Computed values

Compound & Symmetry & System & Theory & Remark & Result & measured \\
\hline
rhombohedral ordered Sn0.5Ge0.5Se & R-3m & -1.2% biaxial strain in the (0001) plane & GGA-PBE & - & strain perpendicular to the (0001) plane 1.086 % & - \\
orthorhombic FePI & Pmn2_1 & -2% uniaxial strain along [010] & PBEsol+U & - & strain energy 2.957 meV atom⁻¹; uniaxial stress (tension positive) -2.727 GPa & - \\
rhombohedral Ga2AlN3 & R3 & - & PET-OMat-S (machine-learned potential) & - & atomic volume 11.4 A^3/atom & - \\
tetragonal Al5InN6 & P4/mmm & - & BLYP & doubtful: it includes the strain energy of another functional's geometry & formation energy -0.98 eV atom⁻¹ & - \\
trigonal Zn6SeS2Te3 & P31m & - & HSE06@PBE & - & computed min. direct gap 1.189 eV & - \\
TaWCo6 & P-6m2 & - & GGA-PBE & - & DOS near EF (about ±0.2 eV) 0.846 states/eV per atom; spin polarization near the Fermi level 10.15 %; largest on-site spin moment 0.400 μB & - \\
zinc-blende GaSb & F-43m & - & PBE+D3(BJ) & - & atomic volume 28.7 A^3/atom & - \\
cubic ordered Sn0.25Si0.75C & P-43m & +1.6% uniaxial strain along [111], other dimensions held & r²SCAN & - & lowest q = 0 optical phonon frequency ν_opt (minus sign if imaginary) 226.8 cm⁻¹; mean electronic dielectric constant ε∞ 7.396; zero-frequency electronic refractive index (directional average) 2.720 & - \\
CdZn3S2Te2 & Cmm2 & +1% biaxial strain in the (010) plane & PBE+D3 & - & strain energy 1.430 meV atom⁻¹; average in-plane stress (tensile positive) 0.855 GPa & - \\
Sn2Zn2SSe3 & Pm & at 2 GPa & DFT-LDA & - & computed min. direct gap 1.150 eV & - \\
MgTi2P2O10 & P21/c & +0.75% shear strain between [010] and [100] & GGA-PBEsol & doubtful & electron effective mass m* 3.21 m0 & - \\
hexagonal V4InC3 & P6_3/mmc & +1.5% biaxial strain in the (0001) plane & GGA-PBE & - & DOS near EF (about ±0.4 eV) 0.538 states/eV per atom; strain energy 7.031 meV atom⁻¹; average in-plane stress (tensile positive) 6.596 GPa & - \\
tetragonal Ba2SrV2O7 & I4/mmm & - & PBE+U & - & magnetization M 0.00 Bohr magnetons per atom & - \\
Na3BaLuSe4 & P-43m & +1.5% uniaxial strain along [001], other dimensions held & GGA-PBEsol & - & computed min. direct gap 2.394 eV & - \\
orthorhombic zinc germanium nitride & Ima2 & - & DFT-LDA & doubtful & DOS near EF (about ±0.2 eV) 0.038 states/eV per atom & - \\
orthorhombic Ta2NbSi6 & C222 & on the lattice of Ta2NbGe6 & revPBE & - & computed bandgap energy 0.00 eV & - \\
indium nitride & - & -1% biaxial strain in the (10-10) plane & PET-OMat-S (machine-learned potential) & - & atomic volume 15.9 A^3/atom & unstrained InN (P63mc): volume 15.39 Å³/atom (diffraction) \\
Zn2TiSnO6 & R3 & on the lattice of Cd2TiSnO6 & mBJ & - & electron effective mass m* 0.66 m0 & - \\
tetragonal FeSb2O4 & P4_2/mbc & - & r²SCAN & - & largest on-site spin moment 3.630 μB & ordered moment 3.8 μB (for Fe, roughly, at 4.2 K, by neutron diffraction, on a powder) \\
trigonal Pt2NiCu3 & P-3m1 & - & DFT-LDA & - & DOS near EF (about ±0.2 eV) 0.868 states/eV per atom; spin polarization near the Fermi level -48.82 %; largest on-site spin moment 0.672 μB & - \\
tetragonal barium iron niobate & P4/mmm & - & HSEsol & not the ground state & largest on-site spin moment 4.206 μB & - \\
trigonal SrMn2As2 & P-3m1 & +2% biaxial strain in the (0001) plane & GGA-PBEsol & not the ground state & DOS near EF (about ±0.2 eV) 0.842 states/eV per atom; spin polarization near the Fermi level -29.61 %; largest on-site spin moment 2.537 μB; strain energy 5.305 meV atom⁻¹; average in-plane stress (tensile positive) 2.208 GPa & unstrained SrMn2As2 (trigonal CaAl2Si2-type, P-3m1): ordered moment 3.6 μB (for Mn, neutron diffraction) \\
tetragonal Ga2AsBi & P-4m2 & - & SevenNet-0 (machine-learned potential) & - & lowest q = 0 optical phonon frequency ν_opt (minus sign if imaginary) 58.31 cm⁻¹ & - \\
monoclinic MgCuGe2O4 & Pm & - & GGA-PBE & - & formation energy -1.26 eV atom⁻¹ & - \\